{"compound": "GaAlAsSb", "space_group": "R3m", "system": "(11-20) facet, 10.4 Å thick", "method": "HSE03", "VBM depth below vacuum [eV]": 5.1}
{"compound": "Na3Ba3AsSb2", "system": "(10-10)-oriented film, ca. 7 Å thick, in the ordered crystal's own setting", "method": "DFT (r2SCAN)", "VBM depth below vacuum [eV]": 3.0}
{"compound": "ZrSe2", "space_group": "P63mc", "system": "sheet, 3 layers", "method": "HSE12", "remark": "doubtful", "VBM depth below vacuum [eV]": 6.4, "lab value": "ZrSe2 (P-3m1): ionisation energy = 6.12 eV (single crystal, (001) face, photoemission)"}
{"compound": "Na3NbSe4", "space_group": "I-43m", "system": "(001) facet, 18.4 Å thick", "method": "TASK", "VBM depth below vacuum [eV]": 6.1}